Simulation summary

CaRhO6Br (#149) (-2.4% biaxial strain in the (0001) plane) was studied in PBEsol, where its average volume per atom equals 12.2 Å3/atom.
Within PET-OMat-S (machine-learned potential), CaAuSb (#186) (+2.4% biaxial strain in the (10-10) plane, other dimensions held) is found to have an elastic strain energy of 8.814 meV per atom and an average of the two in-plane principal stresses (tension taken as positive) of 2.219 GPa.
Within LDA, C16H22O8 (#2) (at 2 GPa) is found to have a hole conductivity effective mass (directional harmonic mean) of 1.998 m_0.
Cu2HgGeS3Se (#8) was studied in HSE06, where its average volume per atom equals 21.0 Å3/atom.
wolframite-type NiMoO4 (+1.6% uniaxial strain along [010]) was studied in r²SCAN, where its highest spin magnetic moment among all atomic sites equals 1.642 μ_B, its elastic strain energy equals 1.330 meV per atom and its σ (uniaxial, tension positive) equals 2.711 GPa. Experiment gives unstrained NiMoO4 (C2/m) an ordered moment of 1.45 μB (for Ni, 1.5 K, neutron powder diffraction).
CdBe4S3Te2 (Imm2) was studied in PBEsol, where its average volume per atom equals 19.1 Å3/atom.
Zn2Pb3SnS6 (#156) (on the lattice of Cd2Pb3SnS6) was studied in PBEsol, where its electron effective mass equals 0.27 m_0.
Ga4Al4AsPSb6 (Cm) was studied in r²SCAN, where its electronic density of states near the Fermi level (within about 0.4 eV) equals 0.046 states/eV per atom.
InTa3Bi5 (P6/mmm) (-3% biaxial strain in the (10-10) plane, other dimensions held) was studied in HSE06 (remark: doubtful: the k-mesh, or the interpolation on it, may be too coarse), where its electronic density of states near the Fermi level (within about 0.2 eV) equals 0.448 states/eV per atom.
Mo (-2.4% uniaxial strain along [001]) was studied in PET-MAD-S 1.6 (machine-learned potential), where its average volume per atom equals 15.6 Å3/atom. When unstrained Mo (Im-3m) is measured, the volume is 15.59 Å³/atom (diffraction).
Mn3Si2Te6 (#163) (at 1.5 GPa) was studied in PBEsol (remark: not the ground state), where its average volume per atom equals 23.9 Å3/atom.
Within rVV10, C10H12N2O8S2 (P-1) (-1% biaxial strain in the (001) plane) is found to have an elastic strain energy of 0.110 meV per atom and an average of the two in-plane principal stresses (tension taken as positive) of -0.193 GPa.
MgPb3S2SeTe (I4mm) was studied in r²SCAN, where its calculated minimum vertical band gap equals 0.940 eV.
YNi2Cd (#194) was studied in PBEsol+DMFT, where its largest lasting magnetic moment of any d shell in the paramagnetic regime equals 0.069 μ_B, its largest instantaneous d-shell magnetic moment equals 0.963 μ_B and its mass enhancement m*/m equals 1.242.
Al2MoO6 (P-31m) was studied in PBEsol, where its calculated minimum vertical band gap equals 2.195 eV.
Au2ZnGeSe4 (#31) was studied in GW (G0W0 from r²SCAN), where its calculated band gap equals 1.38 eV.
Within PBEsol, Cu5Sn (Cmmm) (at 4 GPa) is found to have an average volume per atom of 12.7 Å3/atom.
Within HSE06, GaB2P2Sb (#156) is found to have a calculated band gap of 0.91 eV.
Within WC, Ba2MoWO6 (Fm-3m) (remark: doubtful: it includes the strain energy of another functional's geometry) is found to have a ΔH_f of -2.48 eV/atom.
Within r²SCAN, Ta2W3Mo2 (#166) (+2% biaxial strain in the (0001) plane, other dimensions held) is found to have a calculated band gap of 0.00 eV.
C6H4BrNO3 (#14) (at 1 GPa) was studied in HSE06+D3, where its electron effective mass equals 2.03 m_0.
ScCuP2Se6 (#163) was studied in rev-vdW-DF2, where its hole conductivity effective mass (directional harmonic mean) equals 1.027 m_0.
NbRuFeIn (#216) was studied in RPA@r²SCAN, where its ΔH_f equals -0.17 eV/atom.
NiNb2O6 (#65) was studied in SevenNet-0 (machine-learned potential) (remark: not the ground state), where its lowest optical phonon frequency at Γ (imaginary shown as negative) equals -110.6 cm-1.